Simulation summary

[DFT-HSE06] CaMgZn2Al [I-4m2], -1.5% biaxial strain in the (001) plane (remark: without LO-TO splitting): top optical phonon = 270 cm⁻¹
[vdW-DF-cx] FeCo₂Zn [Fm3̄m] (remark: without LO-TO splitting): top optical phonon = 273 cm⁻¹
[DFT-r2SCAN] TiNiCuSi₂ [I4̄m2], constrained to the ZrNiCuSi₂ lattice (remark: without LO-TO splitting): top optical phonon = 526 cm⁻¹
[DFT-r2SCAN] CrMnCoSi [F4̄3m] (remark: doubtful: the run may have ended in a false, metastable or unconverged electronic or spin state; without LO-TO splitting): top optical phonon = 333 cm⁻¹
[SevenNet-0 (machine-learned potential)] CdPbF6 [R-3] (remark: doubtful: it relaxed to a cell whose proportions differ from the given one's by over 8%; without LO-TO splitting): top optical phonon = 503 cm⁻¹
[DFT-HSE06] HfNiP [P-6m2] (remark: without LO-TO splitting): top optical phonon = 439 cm⁻¹
[r2SCAN+D3(BJ)] HP1-SiS₂ (remark: without LO-TO splitting): top optical phonon = 606 cm⁻¹ [measured: SiS2 (bulk chain structure of edge-sharing tetrahedra, Ibam): highest zone-centre phonon 630 cm⁻¹ (Raman)]
[DFT-r2SCAN] Ba2Cu2CoO2Se2 [I4/mmm] (remark: doubtful: the run may have ended in a false, metastable or unconverged electronic or spin state; without LO-TO splitting): top optical phonon = 429 cm⁻¹
[HISS] PbCdSnS₃ [P3m1], +1.5% (0001) biaxial strain, out-of-plane dimension fixed (remark: without LO-TO splitting): top optical phonon = 251 cm⁻¹
[DFT-r2SCAN] SrCaIr4Ge4 [Cmmm], +1.5% biaxial strain in the (001) plane, other dimensions held (remark: without LO-TO splitting): top optical phonon = 246 cm⁻¹
[DFT-r2SCAN] Zr₃Te [Pm3̄n] (remark: without LO-TO splitting): top optical phonon = 215 cm⁻¹
[DFT-PBEsol] Mg3Au2In [P4/mmm] (remark: without LO-TO splitting): top optical phonon = 272 cm⁻¹
[DFT-PBEsol] HfVSi₂O₇ [C2] (remark: without LO-TO splitting): top optical phonon = 1168 cm⁻¹
[PET-MAD-S 1.6 (machine-learned potential)] GaAl₃BAs₅ [R3m], (0001) in-plane biaxial strain of +0.75% (remark: without LO-TO splitting): top optical phonon = 616 cm⁻¹
[DFT-PBEsol] Mg₃Zn₂SeTe₄ [R3m] (remark: without LO-TO splitting): top optical phonon = 312 cm⁻¹
[DFT-PBEsol] Mg2CuGaS4 [I-42m] (remark: without LO-TO splitting): top optical phonon = 373 cm⁻¹